| compound | symmetry | case | method | remark | result | measured |
|---|---|---|---|---|---|---|
| KGdMo2O6 | P4/mmm | - | PET-OMat-S (machine-learned potential) | without LO-TO splitting | highest phonon wavenumber at q = 0 (without LO–TO splitting) 695 cm⁻¹ | - |
| CuGaSTe | I212121 | -1.6% biaxial strain in the (010) plane | PBE | - | lattice parameter a 5.617 Å; cell parameter along the b axis 5.871 Å; lattice parameter c 11.24 Å; mass per unit volume 5.248 g/cm^3; mean distance to the closest neighbouring atom 2.411 Å; shortest Te–neighbor distance in the first coordination shell 2.586 Å | - |
| PbLa2ZrO6 | P21/c | - | LDA | - | electron effective mass 0.70 mₑ | - |
| Li2RhIn | F-43m | - | PBEsol | - | DOS within ~0.2 eV of EF 0.354 states/eV per atom; average Fermi velocity 7.599 10⁵ m/s; ħω_p (directional average) 6.127 eV; directionally averaged resistivity–mean free path product 10.52 10⁻¹⁶ Ω m² | - |
| Lu2HfSiO7 | Cm | - | PBE | - | electron effective mass 0.45 mₑ | - |
| HfV2C3 | C2/m | - | SevenNet-l3i5 (machine-learned potential) | - | cell volume per atom 10.1 Å³ per atom | - |
| Sc2AlN3 | I-4m2 | - | PBE | - | static εr 12.1 | - |
| ZnIn2S4 | P63mc | -3% uniaxial strain along [1-100] | optB88-vdW | doubtful: the gap is so narrow that the bands may be crossed or inverted | theoretical min. direct gap 0.038 eV | unstrained ZnIn2S4 (hexagonal, P63mc): band gap = 2.4 eV (powder, UV-vis diffuse reflectance) |
| lithium indium telluride | R3m | - | PBE | - | lattice parameter a 4.580 Å; lattice parameter c 22.34 Å; mass per unit volume 4.627 g/cm^3; mean distance to the closest neighbouring atom 2.758 Å | LiInTe2 (tetragonal, I-42d): density = 4.87 g/cm³ |
| Be4TeO7 | F-43m | at 6 GPa | PBEsol | without LO-TO splitting | highest phonon wavenumber at q = 0 (without LO–TO splitting) 990 cm⁻¹ | - |
| CsKMoF6 | F-43m | +2.4% uniaxial strain along [111] | r2SCAN | - | net magnetization 0.22 μB per atom | - |
| ThBiSe | P4/nmm | - | PBEsol | without LO-TO splitting | highest phonon wavenumber at q = 0 (without LO–TO splitting) 158 cm⁻¹ | - |
| Pb2SSe | R-3m | - | LDA | - | K0 62 GPa | - |
| ordered Mg0.5Zn0.5O | Cm | +2.4% uniaxial strain along [010], other dimensions held | HSE06@PBE | - | theoretical min. direct gap 3.586 eV | Mg0.5Zn0.5O (alloy, P63mc): band gap = 4.5 eV (film) |
| SnCuPF | P4/mmm | +1.5% shear strain between [001] and [100] | LAK | - | theoretical Eg 0.00 eV | - |
| Cs2SnBrI5 | I4mm | - | r²SCAN+D3(BJ)-ATM | - | electron effective mass 0.24 mₑ | - |